First-principles data

With GW (G0W0@PBE), we obtain for S (space group P3₁21, #152) a calculated VBM–CBM gap of 4.59 eV. When S (native sulfur, Fddd) is measured, the band gap is 2.6 eV (approximate). With AM05, we obtain for Hf₂SiN₄ (space group Cc, #9) (on the lattice of Ge2SiN4) a calculated minimum direct energy gap of 0.769 eV. Calculations on a nanosheet of ordered CdS₀.₅Se₀.₅ with GGA-PBE (remark: doubtful) yield an ionisation energy of 5.09 eV. Calculations on FePtPdNi (space group Pmmm, #47) (-1% uniaxial strain along [010]) with GGA-PBE yield an electronic DOS in a window of about ±0.2 eV centered on the Fermi energy of 0.798 states/eV per atom, an average Fermi velocity of 3.252 10⁵ m/s, a spin polarization near EF of -54.12 %, a largest on-site spin moment of 3.278 μ_B, an E_strained − E_unstrained of 0.483 meV/atom and a uniaxial stress (tension positive) of -1.311 GPa. With optB86b-vdW, we obtain for AgMg2GaSe4 (space group Pmn21) (+1.2% biaxial strain in the (010) plane) a direction-averaged hole mass mh (harmonic mean) of 0.463 mₑ. Calculations on Ba₃Ti₂SnO₉ (space group P4/mmm, #123) (at 12 GPa) with GGA-PBEsol yield a calculated VBM–CBM gap of 1.85 eV. With rVV10, we obtain for In₃AlGa₂S₃Se₃ (space group Cm, #8) a heat of formation of -0.60 eV/atom. With GFN1-xTB (tight binding), we obtain for ordered Al₀.₅Ga₀.₅As₀.₅P₀.₅ (space group Pmm2, #25) (+1.2% biaxial strain in the (010) plane) an E_strained − E_unstrained of 2.510 meV/atom and a ⟨σ∥⟩ (tension positive) of 1.477 GPa. Calculations on TlAlCO (space group P6₃mc, #186) with HSE yield a calculated VBM–CBM gap of 0.49 eV. With LDA, we obtain for face-centered cubic Li an elastic stiffness coefficient c44 of 11.91 GPa and a ν_VRH of 0.324. Measurements on Li (bcc, Im-3m) find a Poisson's ratio of 0.359. With r²SCAN, we obtain for ZnCd₅Te₆ (space group P31m, #157) (+2% biaxial strain in the (0001) plane) an a of 8.083 angstrom, a c of 7.408 angstrom, a crystal density of 5.518 g/cm3, a mean nearest-neighbour (NN) spacing of 2.781 angstrom, a shortest Te–neighbor distance in the first coordination shell of 2.667 angstrom and a d_max from Te to its first coordination shell of 2.889 angstrom. Calculations on ZrW₄C₅ (space group P6̄m2, #187) with r²SCAN (remark: doubtful: it includes the strain energy of another functional's geometry) yield a heat of formation of -0.18 eV/atom. With RPBE, we obtain for ordered Hg₀.₈Zn₀.₂Te (space group R3m, #160) a calculated VBM–CBM gap of 0.00 eV. With r2SCAN+rVV10, we obtain for Sn2ScTaO6 (space group Pmm2) a direction-averaged hole mass mh (harmonic mean) of 0.494 mₑ. Calculations on Sc₄Al₃N₇ (space group C2/m, #12) with GGA-PBEsol yield a lowest zone-centre optic mode frequency (negative when imaginary) of 182.3 1/cm. With HSE06@PBE, we obtain for ordered GaTe₀.₂₅Se₀.₇₅ (space group P3m1, #156) (+0.5% uniaxial strain along [0001]) a calculated minimum direct energy gap of 1.138 eV. Calculations on Al₃AsSb₂ (space group Imm2, #44) (-2% biaxial strain in the (001) plane) with MS2 yield a calculated minimum direct energy gap of 1.459 eV. With GGA-PBE, we obtain for ReO3-type WO₃ (-1.5% uniaxial strain along [111]) an a of 3.818 angstrom, a crystal density of 6.920 g/cm3, a mean nearest-neighbour (NN) spacing of 1.909 angstrom, a shortest O–neighbor distance in the first coordination shell of 1.909 angstrom, a d_max from O to its first coordination shell of 1.909 angstrom and an average lateral strain of 0.550 %. As measured, unstrained WO3 (P21/c) has a density of 7.27 g/cm³ (X-ray density). As measured, unstrained WO3 (Pm-3m) has a = 3.772 Å (powder). Calculations on Co₃C (space group Pnma, #62) (-1.2% uniaxial strain along [100]) with GGA-PBEsol yield a cell volume per atom of 8.7 A^3/atom. Calculations on Ga₃N₂P (space group Amm2, #38) with r2SCAN+D3(BJ) yield a crystal density of 5.285 g/cm3, a mean nearest-neighbour (NN) spacing of 2.003 angstrom, an a of 5.149 angstrom, a lattice parameter b of 3.509 angstrom, a c of 18.65 angstrom and a mean first-shell distance ⟨R⟩ for the Ga site of 2.032 angstrom. With GGA-PBE, we obtain for cubic perovskite KCdF₃ a lowest zone-centre optic mode frequency (negative when imaginary) of -34.05 1/cm and a mean electronic dielectric constant ε∞ of 2.288. With GGA-PBEsol, we obtain for Na₃As (space group Fm3̄m, #225) (-1% uniaxial strain along [110]) (remark: without LO-TO splitting) a maximum zone-center phonon frequency (no LO-TO splitting) of 182 1/cm. With GGA-PBE, we obtain for rutile-type SiO₂ (+2.4% uniaxial strain along [110], other dimensions held) a lowest zone-centre optic mode frequency (negative when imaginary) of 227.9 1/cm and a mean electronic dielectric constant ε∞ of 3.499. Experimentally, unstrained SiO2 (amorphous) has an electronic permittivity of 2.13. Calculations on AgCuS (space group Cmcm, #63) (+2.25% biaxial strain in the (100) plane) with GGA-PBEsol yield an a of 3.818 angstrom, a lattice parameter b of 6.865 angstrom, a c of 8.228 angstrom, a crystal density of 6.267 g/cm3, a mean nearest-neighbour (NN) spacing of 2.304 angstrom and a shortest Ag–neighbor distance in the first coordination shell of 2.418 angstrom. As measured, AgCuS (Cmcm) has a = 4.06, b = 6.66, c = 7.99 Å (diffraction, on the paper's own axes). As measured, unstrained AgCuS (stromeyerite, Cmcm) has a density of 6.194 g/cm³ (X-ray density). Calculations on SbVS₄ (space group P6̄m2, #187) with r2SCAN+rVV10 yield an electronic DOS in a window of about ±0.2 eV centered on the Fermi energy of 0.356 states/eV per atom, a spin polarization near EF of 25.41 % and a largest on-site spin moment of 1.244 μ_B. Calculations on Hf2ZrTiO8 (space group Cm) (at 8 GPa) with GGA-PBE yield a calculated VBM–CBM gap of 2.99 eV. Calculations on TaNbO₅ (space group P2/m, #10) (+2.4% biaxial strain in the (001) plane, other dimensions held) with r²SCAN yield an E_strained − E_unstrained of 2.745 meV/atom and a ⟨σ∥⟩ (tension positive) of 1.348 GPa. Calculations on PtNi₂GeSi₂ (space group Pmm2, #25) (at 16 GPa) with r²SCAN yield an electronic DOS in a window of about ±0.4 eV centered on the Fermi energy of 0.234 states/eV per atom. Calculations on CoAg2Al (space group P3m1) (spins alternating (10-10) planes) with GGA-PBE yield a crystal density of 8.168 g/cm3 and a mean nearest-neighbour (NN) spacing of 2.594 angstrom. Calculations on W₂MoO₉ (space group Cmmm, #65) with GGA-PBE yield a cell volume per atom of 15.3 A^3/atom. With r²SCAN, we obtain for ordered In₀.₅Ga₀.₅Se (space group P4/mmm, #123) a cell volume per atom of 23.0 A^3/atom. With GGA-PBE, we obtain for GeZrO₃ (space group Amm2, #38) a crystal density of 4.837 g/cm3, a mean nearest-neighbour (NN) spacing of 1.958 angstrom, an a of 4.040 angstrom, a lattice parameter b of 5.839 angstrom, a c of 6.166 angstrom and a mean distance d_avg of the 6 nearest atoms from the Zr site of 2.127 angstrom.